Simulation summary

PET-MAD-S 1.6 (machine-learned potential) predicts that LiNbO2 [P63/mmc] (-1% biaxial strain in the (11-20) plane) has an elastic strain energy of 1.802 meV per atom and a ⟨σ∥⟩ (tension positive) of -3.128 GPa. RPBE gives CoAu2Cu [C2/m] (+2% biaxial strain in the (100) plane, other dimensions held) a near-Fermi-level density of states (DOS, window half-width ≈ 0.2 eV) of 0.977 states/eV per atom, an avg. Fermi velocity vF of 2.669 10⁵ m/s, a spin polarization around the Fermi energy of -71.19 %, a maximum atom-resolved spin moment of 1.904 Bohr magnetons, an elastic strain energy of 11.38 meV per atom and a ⟨σ∥⟩ (tension positive) of 5.513 GPa. PBEsol gives IrCu [P-6m2] a near-Fermi-level density of states (DOS, window half-width ≈ 0.2 eV) of 1.184 states/eV per atom and an avg. Fermi velocity vF of 3.001 10⁵ m/s. PW91 gives AlGa2InSb4 [Pmm2] (remark: doubtful: the gap is so narrow that the bands may be inverted) a directionally averaged hole effective mass (harmonic mean) of 0.043 m_0. PBE predicts that LiCu3 [I4/mmm] has a lattice constant a of 3.649 Å, a unit-cell edge length c of 7.346 Å, a ρ_calc of 6.708 g/cm³, a mean distance to the closest neighbouring atom of 2.580 Å, a shortest center-to-vertex distance in the Cu coordination polyhedron of 2.580 Å and a first-shell Cu bond distance (max.) of 2.589 Å. PBE predicts that AuLiS2 [P-1] (P-1 ordering, 64% unlike pairs) (remark: doubtful) has a conduction-band effective mass of 0.97 m_0. MACE-MPA-0+D3(BJ) (machine-learned potential) predicts that CsLiNbO6Ta [R3m] (remark: without LO-TO splitting) has a highest-frequency Γ mode without LO–TO splitting of 854 cm⁻¹. PBE+D3(BJ) gives a 2D form of GaS (gallium(II) sulfide) (uniaxial ΔL/L0 = +1% along the in-plane direction orthogonal to a shortest lattice vector) a computed bandgap of 2.5 eV. rev-vdW-DF2 predicts that AlAu6GaH12 [R-3m] has a lattice constant a of 6.890 Å, a unit-cell edge length c of 20.57 Å, a ρ_calc of 7.603 g/cm³, a mean distance to the closest neighbouring atom of 1.855 Å, a shortest center-to-vertex distance in the Ga coordination polyhedron of 2.360 Å and a first-shell Ga bond distance (max.) of 2.730 Å. PBEsol predicts that PbS4SnTa2 [P-6m2] (remark: doubtful) has a near-Fermi-level density of states (DOS, window half-width ≈ 0.4 eV) of 0.316 states/eV per atom. HSE06@PBE gives As2Se3 [C2/m] a computed smallest valence-to-conduction band gap at the same k-point of 1.118 eV. As measured, As2Se3 (phase not stated) has a smallest direct gap of 2.2 eV (single crystal, optical absorption and photoconduction). LDA gives RuFe [Cmmm] a magnetization M of 1.3 Bohr magnetons per atom. PET-OMat-S (machine-learned potential) gives InPSr [P-6m2] a mean atomic volume of 28 A^3/atom. r²SCAN predicts that NbSi4Ta2Zr [Pmmm] has a computed bandgap of 0.0 eV. LDA gives GeO4Zn3 [R3m] (remark: doubtful: it includes the strain energy of another functional's geometry) a formation enthalpy of -1.4 eV atom⁻¹. PBEsol predicts that CsCuO2 [Cmcm] (+1.5% biaxial strain in the (001) plane) has a lattice constant a of 5.339 Å, a length of lattice vector b of 12.17 Å, a unit-cell edge length c of 5.433 Å, a ρ_calc of 4.300 g/cm³, a mean distance to the closest neighbouring atom of 2.107 Å and a shortest center-to-vertex distance in the O coordination polyhedron of 1.827 Å. In experiments on CsCuO2 (Cmcm), a = 5.22, b = 12.19, c = 5.43 Å (diffraction, on the paper's own axes). PBE+D3(BJ) gives Mo2Se6Te2TiW [Cm] a formation enthalpy of -0.6 eV atom⁻¹. GLLB-SC predicts that RbAlO2 (rubidium aluminate) [Fd-3m] has a computed smallest valence-to-conduction band gap at the same k-point of 7.225 eV. LDA predicts that MoNb2W2 [C2/m] ((001) in-plane biaxial strain of -2%) has a first-shell Mo bond distance (max.) of 2.821 Å and an out-of-plane strain normal to (001) of 2.530 %. r²SCAN predicts that CoLa2O6Ti [Fm-3m] has a formation enthalpy of -3.1 eV atom⁻¹. r²SCAN gives In8AsPSb6 [Imm2] (+1.5% uniaxial strain along [100]) a lattice constant a of 9.210 Å, a length of lattice vector b of 9.086 Å, a unit-cell edge length c of 12.74 Å, a ρ_calc of 5.465 g/cm³, a mean distance to the closest neighbouring atom of 2.726 Å and a shortest center-to-vertex distance in the Sb coordination polyhedron of 2.790 Å. PBEsol predicts that BaHfMgO6Zr [Pmmm] has a formation enthalpy of -3.0 eV atom⁻¹. TPSS predicts that a 2D form of GaIn5Se6 (strained +1.2% along both in-plane axes) (remark: doubtful) has an E_vac − E_CBM of 4.6 eV. PBE+D3(BJ) predicts that Al4SSe3 [P3m1] has a ρ_calc of 3.287 g/cm³, a mean distance to the closest neighbouring atom of 2.420 Å, a lattice constant a of 3.687 Å, a unit-cell edge length c of 16.17 Å and an average distance from the Al site to its 4 nearest neighbors of 2.456 Å. PBEsol predicts that a sheet of PtAsF (+3% uniaxial strain in its plane, at right angles to a shortest lattice vector) has a mean distance to the closest neighbouring atom of 2.335 Å, an out-of-plane distance between the outermost atoms of 2.513 Å, a shortest center-to-vertex distance in the Pt coordination polyhedron of 2.307 Å, a first-shell Pt bond distance (max.) of 2.406 Å and a lateral strain ε_lat (in-plane) of -1.167 %. HSE06 gives Cd2Co3N2Ni3 [Pmmm] a magnetization M of 0.4 Bohr magnetons per atom. PBE predicts that HfN3NbZr [P3m1] has a lowest ω_opt(Γ) (< 0 if imaginary) of 77.00 cm⁻¹. PBE0 gives InN3ScY [P3m1] a computed bandgap of 3.0 eV. PBEsol predicts that AsClGa2 [Pmn2_1] (+1.12% shear deformation between [001] and [010]) has a mean distance to the closest neighbouring atom of 2.421 Å, a shortest center-to-vertex distance in the Ga coordination polyhedron of 2.369 Å and a first-shell Ga bond distance (max.) of 2.833 Å. PBEsol gives Ga2InP3 [Imm2] (at a pressure of 8 GPa) a lattice constant a of 3.821 Å, a length of lattice vector b of 11.50 Å, a unit-cell edge length c of 5.445 Å, a ρ_calc of 4.817 g/cm³ and a mean distance to the closest neighbouring atom of 2.316 Å. PBE gives FNa2PrTe2 [Cmmm] (with the lattice vectors of Na2ScTe2F) a magnetization M of 0.3 Bohr magnetons per atom. HSE06 gives GaIn2O6Sc [R3] a computed bandgap of 3.8 eV.